Simulation summary

PBEsol predicts that HgCd2S2Se in P3m1 (remark: without LO-TO splitting) has a top optical phonon of 281 cm⁻¹. PBEsol predicts that Ti2N2O in Cmc21, orthorhombic (on the lattice of Ge2N2O) (remark: doubtful) has a mean electron mass of 1.13 electron masses. LDA gives ordered Ge0.75Si0.25 in P-4m2, tetragonal an elastic Debye temperature of 414.9 K. PET-OMat-S+D3(BJ) (machine-learned potential) gives Janus SnSSe in P3m1 (-1.6% biaxial strain in the (0001) plane) an energy relative to the unstrained cell of 5.695 meV/atom and a mean in-plane stress, positive in tension of -2.510 GPa. Experimentally, unstrained NiCl2 (R-3m) has a volume of 20.31 Å³/atom (diffraction). MACE-MPA-0+D3(BJ) (machine-learned potential) gives CdCl2-type nickel chloride in R-3m, rhombohedral (-4.5% biaxial strain in the (0001) plane) a volume of 19 Å³ per atom. PBE predicts that K5NaS3 in P-62m, hexagonal has a volume of 34 Å³ per atom. PBEsol gives B2 nitinol a density of states within about 0.2 eV of the Fermi level of 1.374 states/eV per atom and a mean Fermi velocity of 3.453 10⁵ m/s. PBE gives a sheet of GaCl3 (remark: doubtful) a mean electron mass of 2.40 electron masses. PBEsol predicts that SnBi in I-4m2, tetragonal (remark: doubtful: it includes the strain energy of another functional's geometry) has an energy relative to the Cmce structure of 12.98 meV/atom. PET-OMAD-S (machine-learned potential) gives AgNaS in Cmcm, orthorhombic an energy of formation of -0.6 eV per atom. PBE+D3(BJ) gives VSSe in P-6m2, hexagonal (+2% biaxial strain in the (0001) plane) a volume of 18 Å³ per atom. PBEsol gives ordered Sn0.25Si0.75 in R3m, rhombohedral a density of 3.613 g/cm³, a mean distance to the nearest neighbour of 2.410 Å, a lattice constant a of 4.033 Å, a lattice constant c of 19.87 Å and a mean distance from the Sn site to its 4 nearest neighbours of 2.544 Å.